DFT results

crystal & space group & case & theory & calculated VBM–CBM gap [eV] & expt. \\
\hline
Mo$_2$S$_3$ & P2$_1$/m & - & LAK & 0.00 & - \\
Pb$_4$STe$_3$ & R$\bar{3}$m & +3% biaxial strain in the (0001) plane & SCAN & 0.46 & - \\
Ta3WO8 & I4/mmm & - & HSE06 hybrid DFT & 0.00 & - \\
Ca5In4Al & P4/mmm & on the lattice of Ca5Mg4Al & M06-SX & 0.00 & - \\
CoFeRu$_4$Sc$_6$ & P4/mmm & +3% uniaxial strain along [100] & DFT-LDA & 0.00 & - \\
LaCrB4 & Cmmm & - & DFT (PBEsol) & 0.00 & - \\
Al$_2$Ca$_2$Te$_5$ & P$\bar{3}$m1 & -1.6% biaxial strain in the (0001) plane & HSE06+D3 & 1.19 & - \\
GaSr$_3$ & P4/mmm & - & DFT (PBEsol) & 0.00 & - \\
MgAu4As2 & P42/mnm & on the lattice of MgAu4P2 & HSE06 hybrid DFT & 0.00 & - \\
CaGe$_2$O$_5$ & P$\bar{1}$ & - & HSE06 hybrid DFT & 4.64 & - \\
PSiV & P4/nmm & - & HSE12s & 0.00 & - \\
Se$_7$Sr$_3$Zr$_2$ & I4/mmm & - & r2SCAN meta-GGA & 0.23 & - \\
In$_8$N$_7$Sb & P$\bar{4}$m2 & - & r²SCAN+SOC & 0.00 & - \\
C10H8N2S2 & P21/c & - & HSE06+D3 & 3.78 & - \\
C$_{20}$H$_{10}$N$_4$S$_2$ & P$\bar{1}$ & at 1 GPa & B3LYP & 1.48 & - \\
CuGd$_2$O$_4$ & I4/mmm & - & r²SCAN-L & 0.00 & band gap 1.41 eV (powder, diffuse reflectance) \\